Simulation summary

α-GeSe (Pnma), 2D sheet, 2-layer | LDA (VWN) | calculated band gap E$_{g}$: 0.94 eV; vs measured: GeSe (Pnma): band gap = 1.26 eV (nanostructure, 4 layers, diffuse reflectance)
Sc$_{3}$InN$_{4}$ (Pmmm), point defect $\mathrm{V_{N}}^{0}$ (site 1 of 3), 32-atom cell, chemical potentials of the pure elements | AM05 (remark: doubtful: it includes the strain energy of another functional's geometry) | formation enthalpy: 4.27 eV
zinc-blende SiGe (110), 15.9-Å-thick slab passivated with hydrogen | HSE06@PBE | valence band maximum below the vacuum level: 4.82 eV
YAgTe$_{2}$ (100) (P$\bar{4}$2$_{1}$m), 10.4 Å thin film | HSE06 | valence band maximum below the vacuum level: 5.63 eV
SnSi$_{5}$ (Cm) | PBE (remark: doubtful) | static k value: 14.7
Al<sub>2</sub>GaInAs<sub>2</sub>Sb<sub>2</sub> (Pm) | PBE | longitudinal wave velocity of the polycrystalline aggregate: 4.316 km s⁻¹ | transverse sound velocity v$_{t}$ of the polycrystalline aggregate: 2.443 km s⁻¹ | θ$_{D}$ from the mean sound velocity: 265.2 K
FeRhSi (P$\bar{6}$2m) | SevenNet-l3i5 (machine-learned potential) | mean atomic volume: 13.6 A^3/atom
InGa$_{2}$P$_{3}$ (010) (Imm2), 17.7 Å thin film | WC | CBM depth below vacuum: 4.47 eV
HfZrSi2, (100) film, about 11 Å thick (on the ordered crystal's own axes) | PBE | work function: 3.60 eV
Al$_{6}$P$_{3}$SbAs$_{2}$ (C2) | PBE0@PBE | calculated band gap E$_{g}$: 2.29 eV
SnGeTe$_{2}$ (010) (Cm), 8.6 Å thin film | HSE06 | CBM depth below vacuum: 3.88 eV
orthorhombic BaF$_{2}$ (001), 12.0 Å thin film | PBE | CBM depth below vacuum: 0.97 eV